Calculated properties

ZrSi2-type hafnium disilicide by DFT-PBEsol -> mean atomic volume 16.0 A^3/atom [lab value: volume 16.23 Å³/atom (diffraction)]
monoclinic TaNO [C2/m, #12] by PET-MAD-S 1.6 (machine-learned potential) -> mean atomic volume 13.4 A^3/atom [lab value: volume 13.51 Å³/atom (diffraction)]
trigonal NbS₂ (niobium disulphide) [P3̄m1, #164] by PBE+D3(BJ) -> mean atomic volume 18.2 A^3/atom
GeSiO4 [Pmn21] by PET-OMAD-S (machine-learned potential) -> mean atomic volume 8.6 A^3/atom
trigonal AlGaInN₃ [P3m1, #156] by DFT-PBEsol -> mean atomic volume 12.4 A^3/atom
orthorhombic VRuO₄ [Cmmm, #65] by DFT-PBEsol -> mean atomic volume 9.9 A^3/atom
hexagonal Ti₆BSi₂ [P6̄2m, #189] by DFT-r2SCAN -> mean atomic volume 14.6 A^3/atom [lab value: volume 14.86 Å³/atom (diffraction)]
Fe2Si [P-3m1] by DFT-PBE -> mean atomic volume 10.9 A^3/atom